Computed values

Compound & Symmetry & System & lab value & Functional & Remark & Result \\
\hline
B1 In3 N3 P1 & #156 & (11$\bar{2}$0)-plane biaxial strain: -2% & - & HSE06 & - & average volume per atom 14.3 Å3/atom \\
MgCrBr6 & R-3 & - & - & HSE06 & - & net spin moment 0.25 Bohr magnetons per atom \\
strontium gold antimonide (SrAuSb) & #216 & - & SrAuSb (P63/mmc): volume 27.40 Å³/atom (diffraction) & HSE06 & - & average volume per atom 28.7 Å3/atom \\
silver zirconium chloride (Ag$_{2}$ZrCl$_{6}$) & #148 & (0001)-plane biaxial strain: +2% & - & rVV10 & - & lowest optical phonon frequency at Γ (imaginary shown as negative) 22.73 1/cm \\
potassium aluminum gallium sulfide (K$_{2}$AlGaS$_{4}$) & #5 & - & - & PBEsol & - & formation enthalpy -1.16 eV/atom \\
Hg3 S2 Te1 & #5 & - & - & r2SCAN+rVV10 & - & electron effective mass 0.52 m_0 \\
rhombohedral RbK₄AuAs₂ & R3̄m & - & - & r2SCAN & doubtful & m$_{h}$* (harmonic average over directions) 0.936 m_0 \\
Li$_{2}$Cu intermetallic & #139 & - & - & HSE06 & - & computed band gap 0.00 eV \\
Al2 Ga1 N2 P1 & #156 & - & - & HSE06 & - & computed band gap 0.00 eV \\
scandium indium nitride (Sc$_{2}$InN$_{3}$) & #71 & - & - & PBEsol & - & theoretical density 5.852 g/cm³; ⟨d$_{NN}$⟩ 2.225 Å; a-axis lattice constant 3.220 Å; lattice constant b 4.540 Å; cell length c 9.579 Å; average of the 6 shortest interatomic distances from the In site 2.310 Å \\
Be1 Hg3 S3 Te1 & #160 & - & - & HSE06 & without LO-TO splitting & highest optical phonon frequency at Γ 499 1/cm \\
Cd3ZnTe4 & R3m & - & - & r2SCAN & without LO-TO splitting & highest optical phonon frequency at Γ 181 1/cm \\